r2SCAN run on hexagonal Sc2AsTe (space group P63/mmc) finished: ΔV_ZP/V_static = 0.46 % of volume, 300 K volume = 23.10 Å³/atom, density at 300 K = 5.26 g/cm^3, static bulk modulus B_0 = 79 GPa, bulk modulus at 0 K = 78 GPa, bulk modulus at 300 K = 76 GPa
r2SCAN run on L12 Fe3Ga finished: ΔV_ZP/V_static = 0.57 % of volume, 300 K volume = 12.23 Å³/atom, density at 300 K = 8.05 g/cm^3, static bulk modulus B_0 = 167 GPa, bulk modulus at 0 K = 162 GPa, bulk modulus at 300 K = 156 GPa [measured: volume 12.45 Å³/atom (diffraction)]